Computed values

Formula  Space group  Case  Method  Remark  Magnetization M [Bohr magnetons per atom]  experiment
RbGdSeS  P2/m, #10  on the lattice of CsGdSeS  r²SCAN0  -  1.75  -
Sr2LaFe3O9  P-3m1, #164  -0.5% biaxial strain in the (0001) plane  DFT-HSE06  -  0.87  -
HfMnPt2  P4/mmm, #123  -  LDA (VWN)  -  0.72  -
CaFe2Si2  I4/mmm, #139  -3% uniaxial strain along [001], other dimensions held  DFT (LDA)  -  0.00  -
Cs4CrSe4  I-42m, #121  -  optB88-vdW  -  0.22  -
La4Ga3FeO12  P-1, #2  -  rMS-RPBEl  -  0.25  -
CsPrCdSe3  Cmcm, #63  -3% biaxial strain in the (001) plane, other dimensions held  DFT-PBEsol  -  0.33  -
MnSn  C2/m, #12  -  DFT-PBEsol  -  1.16  -
Ti5Co4Ag  P4/mmm, #123  +1.5% uniaxial strain along [110]  DFT-r2SCAN  doubtful  0.47  -
Rb3MnO4  I-42m  at 2 GPa  PBEsol+SOC  -  0.25  -
Co4PtNi4  I4/mmm, #139  +1.2% uniaxial strain along [100]  DFT-PBEsol  -  1.05  -
MgMn3SeTe3  Amm2, #38  on the lattice of MgZn3SeTe3  DFT-r2SCAN  -  1.88  -
ordered Fe3Ga0.5Al0.5  P4/mmm, #123  -  DFT-PBEsol  -  1.69  -
Ce2GeCl2  P-3m1  at 8 GPa  r²SCAN+D3(BJ)  -  0.36  -
Gd2Co2B3C  P1, #1  at 6 GPa  DFT-PBEsol  -  1.73  -
TaNb2Cr2N5  Imm2, #44  -  DFT-HSE06  -  0.49  -
Cr3AgS8  C2/m, #12  -  DFT-HSE06  -  0.27  -
VNi2Si2  I4/mmm  -  SCAN  -  0.22  -
Na2OsCl6  R-3  -1.5% biaxial strain in the (0001) plane  DFT-PBEsol  -  0.22  -
double perovskite LiLa2RuO6  -  -  EV93  -  0.30  -
Ru3Co5  Cmmm  -  DFT-PBEsol  -  0.48  -
MnCo4In3  R-3m, #166  +0.5% biaxial strain in the (0001) plane  DFT-HSE06  -  1.25  -
PtCo2  Fd-3m  spins parallel  DFT (LDA)  -  1.28  -
Ca2MnS3  C2/m, #12  -  vdW-DF  -  0.00  -
MnB4 (manganese tetraboride)  Pnnm, #58  +2.25% uniaxial strain along [100], other dimensions held  DFT-r2SCAN  -  0.13  -
MnN2Se2  C2/m, #12  spins 120° spiral  rev-vdW-DF2  -  0.00  -
UIr  P21/c, #14  +3% uniaxial strain along [010]  PBEsol+SOC  doubtful  0.41  unstrained UIr (P21/c): net moment 0.25 μB/atom
Sr2CrNbO6  C2/m  spins ferromagnetic  LDA+U  -  0.30  -
TiCo4Ge3  I4/mmm  -  DFT-r2SCAN  -  0.48  -
CdIrF6  R-3, #148  -  optB86b-vdW  -  0.13  -
Li2MnSiSe4  I-42m, #121  +2.25% biaxial strain in the (001) plane, other dimensions held  DFT-r2SCAN  -  0.62  -
TaCr3S8  R-3m, #166  spins up-up-down  DFT (LDA)  -  0.16  -